- Zn2Hg2SSe3 in R3m: PBE0 cell volume per atom 25.3 Å³ per atom
- Mg3Al2P4 in C2/c, at p = 6 GPa: HSE cell volume per atom 18.1 Å³ per atom
- AgZnCdTlS4 in Ama2: HSE cell volume per atom 24.1 Å³ per atom
- Sr3TiAl2O9 in P-3m1, +3% uniaxial strain parallel to [0001]: GGA-PBEsol cell volume per atom 11.4 Å³ per atom
- AgCO3 in R-3c, +2% isotropic strain within the (0001) plane: OFR2 cell volume per atom 11.3 Å³ per atom
- TaP in Fm-3m: r²SCAN cell volume per atom 16.1 Å³ per atom
- Ti3Si4 in C2/m: r²SCAN cell volume per atom 16.5 Å³ per atom
- Au5Al in P4/mmm, +1.6% isotropic strain within the (001) plane: HSE (remark: doubtful: it relaxed to a cell whose proportions differ from the given one's by over 8%) cell volume per atom 17.2 Å³ per atom
- C10H15N3O8 in P1: r²SCAN+D3(BJ) cell volume per atom 8.4 Å³ per atom [experimental value: volume 8.78 Å³/atom (291 K, diffraction)]
- SnPt3S8 in C2/m, -2.4% isotropic strain within the (100) plane: r²SCAN+rVV10 cell volume per atom 19.8 Å³ per atom
- YLuO3 in R-3c: SevenNet-l3i5+D3(BJ) (machine-learned potential) cell volume per atom 13.8 Å³ per atom
- CaIn2 in P63/mmc, +3% isotropic strain within the (11-20) plane: GGA-PBEsol cell volume per atom 27.3 Å³ per atom